Calculated properties

We ran DFT-PBEsol on IrO2 [P42/mnm] and found that its DOS near EF (about ±0.2 eV) is 0.468 states/eV per atom, its polarization-averaged intraband plasma energy is 3.961 eV, its bare in-plane plasma frequency ωp,ab is 4.276 eV, its intraband plasma energy for polarisation parallel to the c axis is 3.241 eV, its (ρλ)_avg over directions is 11.81 10⁻¹⁶ Ω m² and its bulk resistivity × MFP, basal plane is 10.55 10⁻¹⁶ Ω m². When BaCd2Sb2 [P-3m1] (on the lattice of SrCd2Sb2) is calculated with DFT-PBEsol, the average nearest-neighbor distance is 2.949 Å and the average distance from the Ba site to its 6 nearest neighbors is 3.372 Å. We ran DFT-PBEsol on CuAu-ordered InGaP2 [No. 115] and found that its electron band mass is 0.08 m_e. Experimentally, InGaP2 (alloy, F-43m) has an electron mass of 0.092 m_e (film, optically detected cyclotron resonance). When CsCl-type LuAu (+3% biaxial strain in the (001) plane, other dimensions held) is calculated with PBE+D3(BJ) (remark: doubtful), the strain-induced change in total energy is 25.70 meV/atom. When ScGaN2 [No. 166] (+0.5% biaxial strain in the (0001) plane) is calculated with WC, the computed band gap Eg is 1.40 eV. We ran PET-OMat-S (machine-learned potential) on Mo3Ag [Pm-3n] and found that its E_form is 0.41 eV per atom. We ran r2SCAN0 on B3 BeS (-1.5% uniaxial strain along [111]) and found that its computed lowest direct bandgap is 7.765 eV. We ran DFT-PBEsol on GeSiC2 [P-4m2] (+2% biaxial strain in the (100) plane) and found that its longitudinal wave speed cL in a polycrystal is 9.303 km s⁻¹, its transverse elastic wave velocity in the polycrystal is 5.964 km s⁻¹ and its elastic Debye temperature θD is 865.1 K.